DFT results

With SCAN+rVV10, we obtain for CdTe an average volume per atom of 34 Å³ per atom. In the lab, CdTe (F-43m) shows a volume of 34.01 Å³/atom (diffraction).

Calculations on Ta3Sb2 (R-3m) with r2SCAN+SOC yield an average volume per atom of 21 Å³ per atom.

With r²SCAN, we obtain for Mg5Pd (P-62m) an average volume per atom of 19 Å³ per atom.

With optB88-vdW, we obtain for SiCN$_{2}$ (Pmn2$_{1}$, no. 31) (+3% (001) biaxial strain) an average volume per atom of 9 Å³ per atom.

Calculations on MgZn$_{2}$SSe$_{2}$ (Imm2, no. 44) with GGA-PBEsol yield an average volume per atom of 22 Å³ per atom.

Calculations on LiInTe$_{2}$ (P$\bar{3}$m1, no. 164) (+1.5% axial strain in the [11$\bar{2}$0] direction) with HSE06 yield an average volume per atom of 27 Å³ per atom.

Calculations on Mg$_{3}$N$_{2}$ (P6$_{3}$/mmc, no. 194) (+3% (0001) biaxial strain) with GGA-PBEsol yield an average volume per atom of 13 Å³ per atom.

Calculations on NbRuIrCo (Pmmm) (at 6 GPa) with PET-OMat-S (machine-learned potential) yield an average volume per atom of 14 Å³ per atom.

With r²SCAN, we obtain for CaCuRuGe$_{2}$ (I$\bar{4}$m2, no. 119) an average volume per atom of 18 Å³ per atom.

Calculations on In$_{2}$Ga$_{3}$P$_{3}$Se$_{3}$ (Pmm2, no. 25) with HISS yield an average volume per atom of 24 Å³ per atom.

With MACE-MPA-0 (machine-learned potential), we obtain for LaAg$_{3}$AuIn (R3m, no. 160) an average volume per atom of 22 Å³ per atom.

Calculations on BaZrN$_{2}$ (P4/nmm, no. 129) (external pressure of 12 GPa) with PET-OMat-S (machine-learned potential) yield an average volume per atom of 17 Å³ per atom.

Calculations on AlNbO$_{4}$ (F$\bar{4}$3m, no. 216) with AM05 yield an average volume per atom of 24 Å³ per atom.

With optB86b-vdW, we obtain for Pd$_{2}$AuZn$_{3}$ (P4/mmm, no. 123) (+0.5% (001) biaxial strain) an average volume per atom of 15 Å³ per atom.

Calculations on Ga$_{3}$P$_{2}$N (P3m1, no. 156) with PBEsol+D3(BJ) yield an average volume per atom of 17 Å³ per atom.

With LDA, we obtain for HfPdGe (F$\bar{4}$3m, no. 216) an average volume per atom of 18 Å³ per atom.

Calculations on SnSiO$_{4}$ (I$\bar{4}$, no. 82) with r²SCAN yield an average volume per atom of 18 Å³ per atom.

With mBEEF, we obtain for Sr$_{2}$Cr$_{3}$As$_{2}$O$_{2}$ (I$\bar{4}$m2, no. 119) (external pressure of 8 GPa) an average volume per atom of 16 Å³ per atom.

Calculations on SrPtO$_{3}$ (Imma, no. 74) (-2% (100) biaxial strain) with HSE06 yield an average volume per atom of 12 Å³ per atom.

With r²SCAN, we obtain for NiWO$_{4}$ (P2/c, no. 13) (remark: not the ground state) an average volume per atom of 11 Å³ per atom. Experimentally, it has a volume of 10.65 Å³/atom (diffraction).

Calculations on LuIn$_{3}$GaN$_{5}$ (R3m, no. 160) with HSE06 yield an average volume per atom of 15 Å³ per atom.

With PET-MAD-S 1.6 (machine-learned potential), we obtain for K$_{4}$SSe (P4/mmm, no. 123) an average volume per atom of 35 Å³ per atom.

Calculations on CoNi$_{2}$Ga (P4/mmm, no. 123) with MACE-MPA-0 (machine-learned potential) yield an average volume per atom of 12 Å³ per atom.

With GGA-PBEsol, we obtain for TlCuHfSe$_{3}$ (Cmcm, no. 63) an average volume per atom of 23 Å³ per atom.